Co<sub>2</sub>NiSe<sub>4</sub> (Fd-3m) was studied in r²SCAN, where its total magnetic moment per atom equals 0.0 μ_B/atom.
The (21-30) surface of Pd3Pb2Sb (P63/mmc) was studied in GGA-PBEsol, where its surface energy γ equals 0.9 J/m^2.
AgCuSiTe3 (Cc) was studied in HSE, where its calculated minimum direct band gap equals 0.87 eV.
vanadia (P2<sub>1</sub>/m) (non-spin-polarized) was studied in r2SCAN+U+rVV10, where its E<sub>f</sub> equals -2.2 eV per atom. Experimentally, V2O5 (orthorhombic, Pmmn) has a formation enthalpy of -1551 kJ/mol (298 K).
BeCu<sub>3</sub>S<sub>4</sub> (I-42m) was studied in r²SCAN, where its total magnetic moment per atom equals 0.0 μ_B/atom.
ScSeBr (Pmmn) was studied in r2SCAN+rVV10, where its E<sub>f</sub> equals -2.0 eV per atom.
EuDy2Ta2WN6 (#63) was studied in r²SCAN, where its ρ<sub>calc</sub> equals 12.70 g/cm³, its energy above the convex hull of competing phases equals 103 meV per atom and its total density of states (TDOS) at E<sub>F</sub> equals 0.07 per eV per atom.
Within r²SCAN, Zn<sub>4</sub>Si<sub>10</sub>O<sub>23</sub>F<sub>2</sub> (C2) is found to have an ε(0) of 4.
A (112)-oriented surface of ZnBaSbP (P4/nmm) was studied in r2SCAN+rVV10, where its workfunction equals 3.0 eV.
GePo7O16 (C2/c) was studied in r²SCAN, where its bulk modulus B equals 57 GPa.
Within r2SCAN+rVV10, BiRhMg (I4/mmm) is found to have a bulk modulus B of 75 GPa.
Within r²SCAN, Mg<sub>7</sub>Ge<sub>2</sub>Bi<sub>2</sub> (P-4m2) is found to have an a-axis lattice thermal conductivity at 300 K (r2SCAN, phonon BTE) of 2.94 W/(m·K), a phonon thermal conductivity along b at 300 K from r²SCAN Boltzmann transport calculations of 2.94 W/(m·K), a c-axis lattice thermal conductivity at 300 K from the Boltzmann transport equation with r2SCAN of 1.18 W/(m·K), a phonon mean-free-path at a normalised accumulated thermal conductivity of 0.5 at 300 K (Peierls–Boltzmann equation, r²SCAN) of 20.6 nm, a r2SCAN-BTE orientationally averaged lattice thermal conductivity at 300 K in the isotopically pure limit of 2.40 W/(m·K) and a τ<sub>4ph</sub>⁻¹/τ<sub>tot</sub>⁻¹ for heat-carrying modes (r2SCAN-BTE, T = 300 K) of 10.5 %.
Within r²SCAN, Sn<sub>2</sub>Sr<sub>6</sub>N (Fm-3m) is found to have a site magnetic moment (max.) of 0.03 μ_B.
Al<sub>4</sub>CuHf<sub>4</sub>C<sub>7</sub> (R-3m) was studied in r²SCAN, where its E<sub>f</sub> equals -0.6 eV per atom.
Within r2SCAN+rVV10, a (511)-oriented surface of In<sub>3</sub>AsTe<sub>3</sub> (Cm) is found to have a surface energy γ of 0.5 J/m^2.
Mo<sub>6</sub>SnS<sub>8</sub> Chevrel phase was studied in r²SCAN, where its ρ<sub>calc</sub> equals 5.57 g/cm³, its energy above the convex hull of competing phases equals 29 meV per atom, its cohesive energy equals 4.80 eV per atom and its total density of states (TDOS) at E<sub>F</sub> equals 0.70 per eV per atom.
Within strained cells' levels (r2SCAN, without spin-orbit coupling), ScInO3 (R-3) is found to have an electron DP constant of 5.1 eV.
BeB<sub>2</sub>O<sub>4</sub> (I-4) (temperature: 300, grain: 20) was studied in HSE, where its lattice thermal conductivity along the most conductive direction at 300 K from the Boltzmann transport equation with HSE06 equals 174.05 W/(m·K), its average lattice thermal conductivity without isotope scattering at 300 K from the Boltzmann transport equation using HSE06 equals 157.44 W/(m·K), its fraction of the scattering of heat-carrying phonons arising from four-phonon (4ph) processes in an HSE06 Boltzmann transport calculation at 300 K equals 1.4 %, its Λ<sub>50</sub> at 300 K (phonon BTE, HSE06) equals 140.0 nm, its BTE-calculated a-axis lattice thermal conductivity κ<sub>L</sub> at T = 300 K at the HSE06 level equals 140.98 W/(m·K) and its κ<sub>ph</sub>,b (300 K, HSE06 BTE) equals 140.98 W/(m·K).
GaSiO<sub>2</sub>N (C2/m) was studied in r²SCAN, where its ρ<sub>calc</sub> equals 5.08 g/cm³, its energy above the convex hull of competing phases equals 222 meV per atom and its cohesive energy equals 5.45 eV per atom.
Within r2SCAN+U, a (01-12)-oriented surface of Fe<sub>2</sub>BiLaO<sub>6</sub> (R3) is found to have a surface energy γ of 1.0 J/m^2.
Si2(CN2)N2 (Aea2) was studied in HSE, where its calculated band gap E<sub>g</sub> equals 5.8 eV.
BeTi2B2O8 (I-42m) was studied in r2SCAN+U, where its shear modulus equals 127 GPa and its Young's modulus equals 323 GPa.
Within HSE, GaZn<sub>2</sub>PN<sub>4</sub> (I-42m) is found to have an E<sub>f</sub> of -0.5 eV per atom.
Within r²SCAN, NaAsP2S6 (P1) is found to have an E<sub>f</sub> of -0.5 eV per atom.
Within r2SCAN+rVV10, Hf3AsSe2 (P-62m) is found to have a ρ<sub>calc</sub> of 11.01 g/cm³, an energy above the convex hull of competing phases of 23 meV per atom, a cohesive energy of 6.07 eV per atom and a total density of states (TDOS) at E<sub>F</sub> of 0.51 per eV per atom.
ZnLi<sub>2</sub>GeSe<sub>4</sub> (I-4) was studied in GGA-PBEsol, where its cell volume per atom equals 23 A^3/atom. Measurements on ZnLi2GeSe4 (Pc) find a volume of 23.15 Å³/atom (296 K, diffraction).
tin(II) oxide (Cmce) was studied in rev-vdW-DF2, where its ρ<sub>calc</sub> equals 6.16 g/cm³ and its energy above the convex hull of competing phases equals 120 meV per atom. In experiments on SnO (tetragonal, P4/nmm), the density is 6.45 g/cm³ (298 K).
CaPbSe2 (I41/amd) was studied in r2SCAN+rVV10, where its cell volume per atom equals 28 A^3/atom.
Th2ZrS6 (P-62m) was studied in MPB, on r2SCAN+rVV10 with the gap of HSE06, where its minimum wavelength for anomalous GVD in a waveguide equals 2205 nm.
Within HSE06 with spin-orbit coupling, stannite copper cadmium tin selenide (I-42m) is found to have a signed inversion gap at the HSE06 level (positive if normal, negative if inverted) of 0.56 eV, an energy gap E<sub>g</sub> from HSE06 with spin-orbit interaction of 0.56 eV and a topological gap (HSE06) of 0.00 eV.
Ga<sub>4</sub>GeSe<sub>4</sub> (Pa-3) was studied in HSEsol, where its calculated minimum direct band gap equals 2.09 eV, its bandgap calculated with spin–orbit coupling (SOC) equals 1.95 eV, its ρ<sub>calc</sub> equals 5.36 g/cm³ and its energy above the convex hull of competing phases equals 35 meV per atom.
Within HSE06+D3, MgAg<sub>2</sub>SiS<sub>4</sub> (I-4) is found to have an E<sub>f</sub> of -0.8 eV per atom.